Computed values

DFT-r2SCAN gives Na2PbI4 [Cmmm] (+2.4% biaxial strain in the (001) plane, other dimensions held) a static dielectric constant of 10.7.
DFT-HSE06 gives Ca3As2P [P-62m] (+1.5% uniaxial strain along [0001], other dimensions held) a calculated smallest direct gap of 1.662 eV, an energy relative to the unstrained cell of 1.868 meV/atom and a uniaxial stress, positive in tension of 1.538 GPa.
r2SCAN+rVV10 predicts that ZrW₂S₅Se [Cm, monoclinic] has a shortest distance from Zr to its first shell of neighbours of 2.466 Å and a longest distance from Zr to its first shell of neighbours of 2.669 Å.
B3LYP predicts that CN6O [Pnma] (at 2 GPa) has a calculated smallest direct gap of 5.110 eV.
DFT-HSE06 predicts that CsLi₂BiBr₆ [R3̄, rhombohedral] ((101̄0) plane strained biaxially by -1%) has a calculated band gap of 4.24 eV.
DFT-r2SCAN gives La₂PtGa₃ [Imm2, orthorhombic] a calculated band gap of 0.00 eV.
DFT-HSE06 predicts that Mo₂PtNi [Pmmm, orthorhombic] has a density of states within about 0.2 eV of the Fermi level of 0.554 states/eV per atom and a mean Fermi velocity of 4.866 10⁵ m/s.
Experiment gives unstrained MgSe (zinc blende, F-43m) a band gap of 4.05 eV (300 K). DFT-HSE06 predicts that wurtzite MgSe [P63mc] (+3.6% biaxial strain in the (11-20) plane) has a calculated band gap of 3.27 eV.
r2SCAN0 predicts that ordered SrSe₀.₈Te₀.₂ [Immm, orthorhombic] (uniaxial strain ∥ [001]: +2.4%) has a calculated smallest direct gap of 3.795 eV.
DFT-HSE06 predicts that HfS [I4₁md, tetragonal] has a calculated smallest direct gap of 0.434 eV.
DFT-HSE06 gives W5Ti3 [P-4m2] a volume of 16.1 Å³/atom.
PET-OMat-S+D3(BJ) (machine-learned potential) gives Cd3Be2SeTe4 [I-4m2] a shear modulus (Hill average) of 17.70 GPa, a Young's modulus (Hill average) of 47.42 GPa, an elastic constant C11 of 77.37 GPa, an elastic constant C12 of 26.35 GPa, an elastic constant C13 of 41.28 GPa and an elastic constant C33 of 71.92 GPa.
MN15-L predicts that Y₂VPO₈ [I4̄m2, tetragonal] has a hole mass (harmonic mean over directions) of 4.379 m_e.
DFT-r2SCAN predicts that HfTaNbC₃ [P3m1, trigonal] ((112̄0) plane strained biaxially by +2.4%, remaining dimensions unchanged) (remark: doubtful: two programs disagree under PBEsol) has an energy relative to the unstrained cell of 28.45 meV/atom.
r2SCAN+D3(BJ) gives ZrSn2S5Se [P3m1] (on the lattice of TiSn2S5Se) a lowest optical phonon at the zone centre (negative if imaginary) of 25.27 cm⁻¹.
AM05 gives Mg₂ZnO₃ [P4/nmm, tetragonal] (uniaxial strain ∥ [100]: -1.5%) an energy relative to the unstrained cell of 1.949 meV/atom and a uniaxial stress, positive in tension of -4.498 GPa.
DFT-HSE06 predicts that NaInSnF₆ [P312, trigonal] has a calculated band gap of 4.01 eV.
MACE-MPA-0 (machine-learned potential) gives PdAgN₂ [P6₃/mmc, hexagonal] a formation energy of 1.00 eV/atom.
PBEsol+SOC predicts that AgLaCoAl₂ [P4/mmm, tetragonal] (constrained to the MgLaCoAl₂ lattice) has a net magnetic moment of 0.00 μB/atom.
SCAN+rVV10 predicts that Rb₂AsF₅ [I4mm, tetragonal] has a volume of 18.4 Å³/atom.
DFT-PBEsol predicts that Y₂Se₃ [C2/m, monoclinic] ((001) plane strained biaxially by +3%) has a calculated smallest direct gap of 1.498 eV.
HISS predicts that Zn2ZrO4 [Imma] has a calculated smallest direct gap of 5.257 eV.
DFT-PBEsol predicts that LaYCdZn [P4mm, tetragonal] has an elastic constant C13 of 49.22 GPa, an elastic constant C33 of 72.82 GPa, an elastic constant C44 of 34.24 GPa, a Drude plasma energy (mean over directions) of 3.145 eV, a Drude plasma energy (in the basal plane) of 2.903 eV and a Drude plasma energy (along c) of 3.581 eV.
r2SCAN+rVV10 predicts that ZrSn2Se6 [C2/m] has a calculated smallest direct gap of 0.614 eV.
DFT-HSE06 gives Na2TaBiO6 [R3] (+0.8% biaxial strain in the (10-10) plane) a calculated smallest direct gap of 2.929 eV.
DFT-HSE06 gives BaCuGaGe2 [I-4m2] a calculated band gap of 0.00 eV.
In experiments on unstrained GaS (P63/mmc), the density is 3.86 g/cm³ (298 K). In experiments on unstrained GaS (hP8, P63/mmc), a = 3.585, c = 15.5 Å. r2SCAN+D3(BJ) gives hexagonal GaS (uniaxial strain ∥ [112̄0]: +2%) a lattice constant c of 15.43 Å, a density of 3.893 g/cm³, a mean distance to the nearest neighbour of 2.324 Å, a shortest distance from S to its first shell of neighbours of 2.324 Å, a longest distance from S to its first shell of neighbours of 2.339 Å and a mean transverse strain of -0.510 %.
PET-OMat-S (machine-learned potential) predicts that Cu₄SnPbS₆ [Cm, monoclinic] has a volume of 21.0 Å³/atom.
HISS+SOC predicts that Cd₂Zn₃S₃Se₂ [R3m, rhombohedral] has a calculated band gap of 2.04 eV.
DFT-HSE06 predicts that MnP-type NiSi [Pnma] (+1.5% biaxial strain in the (001) plane) has a density of states within about 0.2 eV of the Fermi level of 0.189 states/eV per atom, an energy relative to the unstrained cell of 5.559 meV/atom and a mean in-plane stress, positive in tension of 4.896 GPa.
SCAN predicts that SrZn₂P₂ [I4/mmm, tetragonal] has a formation energy of -0.71 eV/atom.
As measured, Ba2BiTaO6 (R-3) has a band gap of 3.2 eV (film, 40 nm, optical absorption). DSH gives Ba2BiTaO6 [R-3] (at 5 GPa) a calculated band gap of 4.20 eV.